Simulation summary

Sb2Se3, Bi_Se (site 1 of 2) in a sheet, site fraction 1/18 / PBEsol / lattice constant a 4.099 Å / lattice constant b 12.90 Å / height between the outermost atoms 3.363 Å / mean distance from the doped site to its 2 nearest neighbours 2.932 Å / change in area per atom -0.652 %
Sc4Mg5Ca (space group No. 123), Ca_Mg^0 (site 3 of 3), 40-atom cell, chemical potentials of the pure elements / LDA (remark: doubtful: it includes the strain energy of another functional's geometry) / formation energy 0.6 eV
MnCoCa3O6 (space group No. 167), Va_O^0, 44-atom simulation cell / r2SCAN+rVV10 (remark: doubtful: the cells may differ in a second way, such as a distortion that only some of them made, so their differences needn't come from the stated change) / calculated widest gap near the Fermi level 1.027 eV / calculated gap between filled and empty levels 1.027 eV [measured: MnCoCa3O6 (R-3c): band gap 1.73 eV (film, UV-visible absorption)]
SnNbTa (space group No. 107) / r2SCAN / formation energy -0.1 eV per atom
InSrB2O6 (space group No. 148), Si_B, site fraction 1/8 / v2-sregTM / density of states within about 0.4 eV of the Fermi level 0.441 states/eV per atom
Ti2Sn (space group P63/mmc), Be substituting for Sn, 1 in 12 / SOGGA11 (remark: doubtful: it includes the strain energy of another functional's geometry) / substitution energy 1.3 eV
HfTi3P2 (space group I4mm), (100) surface, 5.4 Å film / r2SCAN+SOC / density of states within about 0.2 eV of the Fermi level 1.286 states/eV per atom
Ge2Si3C3 (space group Amm2), neutral Ge interstitial, 32-atom cell, from the pure elements / WC (remark: doubtful: it includes the strain energy of another functional's geometry) / formation energy 4.0 eV
(101) MoHf2Si2 surface (space group No. 127), 11.4 Å thick film / r2SCAN / density of states within about 0.2 eV of the Fermi level 0.459 states/eV per atom
RhIr2Mg6 (space group No. 164) / PBEsol (remark: without LO-TO splitting) / highest zone-center phonon frequency 350 cm⁻¹
(010) CsBr3 surface (space group No. 62), 13.1 Å thick film / HISS / electron affinity 3.4 eV
Ga3Tl6Zr2Hf (space group No. 69) / vdW-DF3-opt2 / density of states within about 0.4 eV of the Fermi level 0.391 states/eV per atom
Ni7CaSr2B2 (space group No. 12), Pt_Ni (6-fold site), site fraction 1/21 / r2SCAN / lattice constant a 8.998 Å / lattice constant b 5.192 Å / lattice constant c 7.852 Å / mean distance from the doped site to its 6 nearest neighbours 2.732 Å / change in volume per atom 0.963 %
In8Bi4Se3S (space group C222) / r2SCAN / mean distance from S to its 6 nearest neighbours 2.924 Å
ZrBaO3 (space group No. 140) / HSE06 / calculated widest gap near the Fermi level 4.725 eV / calculated gap between filled and empty levels 4.725 eV [measured: ZrBaO3 (cubic perovskite, Pm-3m): band gap 5.3 eV]
Zn2SrRb2Se3S (space group No. 8) / LDA / hole mass (harmonic mean over directions) 0.758 m_e
Zr3Hf3C2N4 (space group No. 156), O_C (next to 6 Zr), site fraction 1/6 / r2SCAN / density of states within about 0.4 eV of the Fermi level 0.260 states/eV per atom
HgEu (space group No. 221) / PBEsol / mean Fermi velocity 2.322 10⁵ m/s / spin polarisation near the Fermi level 67.86 % / largest spin moment on one atom 6.835 μB
CSiGe2 (space group No. 31) / HSE12s / density of states within about 0.4 eV of the Fermi level 0.023 states/eV per atom
VGa3 (space group I4/mmm) / AM05 / density of states within about 0.4 eV of the Fermi level 0.356 states/eV per atom
Hg4SeS3 (space group Pm) / PET-OMat-S+D3(BJ) (machine-learned potential) (remark: doubtful: the cell and its end members may not have kept one structure) / energy of mixing from HgS and HgSe in the Pnma structure 4.159 meV/atom
SrPbCdO2Cl2 (space group Cm), neutral Cd vacancy, 28-atom cell, from the pure elements / PBEsol (remark: doubtful) / formation energy 4.3 eV
PtSn2Hf2Se10, As_Se (site 3 of 10) in a sheet, 10% As-doped / HSE06 / calculated widest gap near the Fermi level 0.477 eV / calculated gap between filled and empty levels 0.000 eV
ordered HfS1.5Te0.5, Te_S^0 (site 3 of 3) in a sheet, 36-atom simulation cell / r2SCAN / height between the outermost atoms 3.850 Å / mean outward shift of the defect site's first shell of neighbours 0.023 Å / largest shift of a host atom 0.079 Å
Cr23C6 (space group No. 225), Mn_Cr (3-fold site), site fraction 1/23 / HSE06 / substitution energy 0.9 eV
Ni3Mg2O8 (space group No. 12), Cl_O (next to 1 Mg and 2 Ni), site fraction 1/16 / r2SCAN / lattice constant a 10.26 Å / lattice constant b 5.720 Å / lattice constant c 4.757 Å / mean distance from the doped site to its 3 nearest neighbours 2.277 Å / change in volume per atom 4.106 %
Pd14MnW (space group No. 123), Va_Pd^0 (site 3 of 5), 32-atom cell, chemical potentials of the pure elements / HSE06 (remark: doubtful: it includes the strain energy of another functional's geometry) / formation energy 1.7 eV
(100) Hf2Si surface (space group No. 140), 9.8 Å thick film / LDA / density of states within about 0.2 eV of the Fermi level 0.688 states/eV per atom
Ga4N2PAs (space group No. 8) / r2SCAN+D4 (remark: doubtful: it includes the strain energy of another functional's geometry) / formation energy -0.2 eV per atom
(11-20) ZnNiCaSr surface (space group No. 160), 8.3 Å thick film / PBEsol / surface energy 0.7 J/m²
HfCaN2 (space group No. 166) / r2SCAN / volume 13 Å³ per atom
Al3PO7 (space group No. 160), Va_Al^0, 33-atom simulation cell / MS-B86bl / net spin moment of the cell 3 μB / largest spin moment on one atom 0.621 μB